stannite Cu2HgSnSe4 (I-42m) / r2SCAN, with independent particles / extinction coefficient k of the film at 365 nm 1.19 / film refractive index at 365 nm 3.04
(102)-oriented ordered CaHg0.5Zn0.5S2 surface (I-42m) / r2SCAN+rVV10 / surface energy γ 0.52 J/m2
orthorhombic SmAlO3 / r2SCAN+rVV10 / volume per atom 10.4 Å3/atom [lab value: volume = 10.46 Å³/atom (diffraction)]
CaMgPd (Pnma) / DFT (r2SCAN) / width of the photon-energy range with indefinite permittivity 0.00 eV / chroma C* 11 / L* 87 / CIELAB red–green component -1 / colour coordinate b* 11 / smallest eigenvalue of the plasma frequency tensor 4.21 eV
Ca2PBr (R-3m) / r2SCAN+rVV10 / shear modulus of elasticity 26 GPa / elastic modulus 64 GPa
Sr2Ca(BO3)2 (C2/c), wavelength: 213, thickness: 1000, diameter: 30, bias: 2, gap: HSE06, bands: semilocal / a photodiode's simulation (drift-diffusion, with HSE06's gap and AMSET on r2SCAN's bands) (remark: for evenly absorbed light, since the calculation absorbs none) / photodetector bandwidth 1.21 GHz / J_sat 509.0 A/cm²
PbS2 (Fd-3m) / DFT (r2SCAN) / largest principal value of the r2SCAN BTE lattice thermal conductivity tensor at 300 K 2.93 W/m-K
Y4InSe3 (R-3m) / DFT (r2SCAN) / crystallographic density Dx 5.80 g/cm3 / energy relative to competing phases 33 meV per atom / E_coh 4.96 eV per atom / DOS(EF) 0.45 per eV per atom